Calculated properties

We ran rVV10 on C10 Cl8 in #14 and found that its computed VBM–CBM gap is 2.07 eV.

When In1 Ni2 in #227 is calculated with HSE, the computed VBM–CBM gap is 0.00 eV.

When Föppl-structure LiO (initialized in the P63/mmc phase) is calculated with MS2, the computed VBM–CBM gap is 2.87 eV. When it is measured, the optical gap is 3.0 eV (powder, 295 K, UV/Vis diffuse reflectance).

We ran HSE on AlGa3Sn4S4 in Pm and found that its computed VBM–CBM gap is 0.00 eV.